Calculated properties

Crystal & Symmetry & System & Method & Remark & Result & measured \\
\hline
AgCu3Al2 & Cmmm & - & PBEsol & - & cell volume per atom 13.3 Å3/atom & - \\
tetragonal TaMnRu$_2$ & P4/mmm & - & WC & - & magnetic moment 0.95 μB/atom & - \\
Mg2Al2Se5 & P-3m1 & - & SevenNet-l3i5+D3(BJ) (machine-learned potential) & - & cell volume per atom 22.9 Å3/atom & - \\
tetragonal NbPt$_4$ & I4/m & - & HSE06 & - & DOS within ~0.4 eV of E$_F$ 0.725 states/eV per atom; maximum zone-centre vibrational frequency of the computational cell 197.5 cm^-1 & - \\
NbRhNi & I4mm & - & r2SCAN & - & cell volume per atom 14.1 Å3/atom & - \\
As4S3 & R-3m & at 1.5 GPa & rVV10 & without LO-TO splitting & highest optical phonon frequency at Γ 309 cm^-1 & As4S3 (Pnma) at ambient pressure: highest zone-centre phonon = 368 cm⁻¹ (Raman) \\
orthorhombic Ga$_2$Al$_2$PAs$_3$ & Amm2 & on the lattice of Ga2Al2PSb3 & LDA & doubtful: the gap is so narrow that the bands may be crossed or inverted & calculated min. direct gap 0.111 eV & - \\
CuNiO2 & C2/m & +0.5% biaxial strain in the (001) plane & PBEsol & without LO-TO splitting & highest optical phonon frequency at Γ 438 cm^-1 & - \\